Computed values

ZnMoO4 [P-1] / HSE06 / V/N 14.6 Å³/atom [experiment: volume = 14.27 Å³/atom (diffraction)]
cubic HgTe(211) [F-43m] / r²SCAN+rVV10 / surface energy per unit area 0.30 J m⁻²
orthorhombic CaGe2O3 [Pnma] / HSE06 / calculated minimum direct band gap 2.20 eV
Lu3CuO6 [P-1] / HSE06, of the electrons alone, at long wavelengths / real part of the refractive index 2.156 / refractive index anisotropy (Δn) 0.392